DFT results

rhombohedral P1 S3 Zn1 (R-3), two-dimensional crystal, 2 layers | HSE06+D3 | theoretical band gap: 3.37 eV; vs experiment: bulk P1 S3 Zn1 (C2/m): band gap 3.5 eV